DFT results

1. cubic Li2AuIn intermetallic (space group F-43m, cubic): PET-OMAD-S (machine-learned potential) average volume per atom 16.7 Å³ per atom [lab value: volume = 16.90 Å³/atom (diffraction)]
2. tetragonal As2 B1 Ga1 (space group P-4m2, tetragonal), (001) in-plane biaxial strain of +2%, no out-of-plane cell relaxation: DFT-PBE calculated E_gap 0.49 eV
3. rutile GeO2, pressure: 6 GPa: PBEsol on HSE06 bands+SOC direction-averaged μe at room temperature 392.7 cm²/(V s), electron mobility perpendicular to the c axis at room temperature 342.6 cm²/(V s), μn (∥ c, T = 300 K) 492.8 cm²/(V s)
4. cubic TaWMo2 intermetallic (space group F-43m, cubic): PW91 D(E) averaged from about 0.2 eV below to about 0.2 eV above EF 0.433 states/eV per atom, mean Fermi speed 7.444 10⁵ m/s
5. B1 LiH, pressure: 5 GPa: DFT-HSE06 calculated smallest direct gap 3.963 eV
6. tetragonal Ti2TaRu3 intermetallic (space group P4/mmm, tetragonal): DFT-PBEsol bulk modulus 245 GPa
7. marcasite-type RuAs2 (space group Pnnm, orthorhombic), +1% (001) biaxial strain: DFT-PBEsol strain energy 4.299 meV atom⁻¹, average of the two in-plane principal stresses (tension taken as positive) 4.191 GPa
8. cubic BAs (space group F-43m), +3.6% uniaxial strain along [111], other dimensions held: PET-MAD-S 1.6 (machine-learned potential) strain energy 16.35 meV atom⁻¹, axial stress under uniaxial loading (tensile positive) 10.29 GPa